PbZnBa (P63/mmc, no. 194) | r2SCAN+rVV10 | cell volume per atom 32.2 Å³/atom [experiment: volume 32.34 Å³/atom (diffraction)]
ordered Ta0.5Nb0.5O2 (I41/a, no. 88) | r2SCAN | net magnetization 0.00 μB per atom